Compound; Space group; Case; lab value; Functional; Remark; Result
CoZn5; R32; -; -; PBEsol+SOC; -; DOS within ~0.2 eV of EF 0.438 states/eV per atom
Ba2AlTaO6; Fm-3m; -; -; DFT-LDA; -; incompressibility 190 GPa
Y2Mn3RuSi4; C222; -; -; r2SCAN meta-GGA; -; "DOS within ~0.4 eV of EF 0.498 states/eV per atom; spin polarisation of the electronic states near the Fermi level -7.51 %; highest Gamma-point phonon wavenumber of the calculated cell 403.0 cm^-1; maximum site-projected spin moment 2.923 Bohr magnetons; enthalpy of mixing ΔH_mix from the I4/mmm end members YMn2Si2 and YRu2Si2 -7.096 meV atom⁻¹"
Ti3C2N; P-3m1; -; -; MACE-MPA-0 (machine-learned potential); -; minimum optical phonon frequency ω_min at the Γ point (imaginary modes negative) 180.9 cm^-1
Ga5AlAs6; C222; -; -; PET-OMat-S (machine-learned potential); -; "modulus of rigidity (Hill average) 39.11 GPa; E_VRH 96.51 GPa; ν (Hill average) 0.234; HV (empirical estimate) 5.906 GPa; longitudinal wave velocity of the polycrystalline aggregate 4.842 km/s; polycrystalline transverse sound velocity 2.854 km/s"
ZnTlAlSe3Te; P1; -1.5% biaxial strain in the (001) plane, other dimensions held; -; r2SCAN meta-GGA; without LO-TO splitting; highest-frequency Γ mode without LO–TO splitting 360 cm^-1
MgCdHgS3; Cm; -; -; DFT (PBEsol); -; "polycrystalline transverse sound velocity 1.849 km/s; Debye characteristic temperature from elastic data 214.7 K"
LiFe2Si; Fm-3m; -; -; WC; without LO-TO splitting; highest-frequency Γ mode without LO–TO splitting 539 cm^-1
L12 Cu3Ag; Pm-3m; -; -; HSE06 hybrid DFT; -; "ν (Hill average) 0.336; longitudinal wave velocity of the polycrystalline aggregate 4.317 km/s; polycrystalline transverse sound velocity 2.148 km/s; Debye characteristic temperature from elastic data 301.7 K"
antiperovskite La3InO; -; -; -; r2SCAN meta-GGA; -; cell volume per atom 26.3 Å^3/atom
β-LiAl; Fd-3m; under biaxial strain of +2.25% in the (110) plane; unstrained LiAl (Fd-3m): resistivity 21 μΩ cm (295 K); DFT (PBEsol); doubtful: two programs disagree under PBEsol; bulk resistivity at room temperature 33.6 uOhm cm
LiCu3TiTe4; P-43m; -; -; WC; -; "orientationally averaged effective hole mass (harmonic average) 0.447 m₀; stiffness matrix element C11 74.66 GPa; stiffness matrix element C12 42.66 GPa"
ordered Sc0.25In0.25Al0.5N; R3m; under biaxial strain of +1.5% in the (0001) plane; -; r2SCAN meta-GGA; -; strain perpendicular to the (0001) plane -0.527 %
SrCa2Zn; P4mm; -; -; HSE06 hybrid DFT; -; "DOS within ~0.2 eV of EF 0.813 states/eV per atom; average vF 3.974 10⁵ m/s"
MnHgS2; P3m1; in the unit cell of CdHgS2; -; DFT (PBEsol); -; net spin moment 1.25 μB per atom
TaNb2Au6Ga3; Cmmm; -; -; DFT (PBEsol); -; "DOS within ~0.4 eV of EF 0.512 states/eV per atom; highest Gamma-point phonon wavenumber of the calculated cell 199.2 cm^-1; enthalpy of mixing ΔH_mix from the P4/mmm end members NbAu2Ga and TaAu2Ga -0.923 meV atom⁻¹"
CaZnAuAl; Cmc2_1; -; -; DFT (PBEsol); -; Debye characteristic temperature from elastic data 265.8 K
rutile GeO2; -; -0.8% uniaxial deformation along [001]; -; PBEsol on HSE06 bands+SOC; -; "one-third of the trace of the electron mobility tensor at room temperature 408.9 cm2/V·s; longitudinal electron mobility (parallel to stress, 300 K) 505.6 cm2/V·s; mean transverse electron mobility (⊥ to the loading axis, 300 K) 360.6 cm2/V·s"
K4AuHCl2; P2/m; -; -; r2SCAN+D3(BJ)-ATM; doubtful; orientationally averaged effective hole mass (harmonic average) 3.111 m₀
ordered MgAl0.5Ga1.5O4; R-3m; -; -; N12-SX; -; cell volume per atom 10.1 Å^3/atom
ordered In0.5Al0.5As0.75Sb0.25; Cm; -; -; B1WC; -; calculated E_gap 1.09 eV
Al3BP3As; Pmm2; -; -; r2SCAN meta-GGA; -; "a-axis lattice constant 3.710 Å; unit-cell parameter b 7.521 Å; lattice parameter c 5.342 Å; density 2.892 g/cm³; mean NN distance 2.211 Å; shortest As–X distance (X in the first shell) 2.395 Å"
Ga7AlS8; P3m1; -0.5% uniaxial strain along [11-20]; -; HSE06+D3(BJ); -; calculated E_gap 2.00 eV
In3As2Sb; I-4m2; -; -; DFT (PBEsol); -; formation enthalpy -0.14 eV atom⁻¹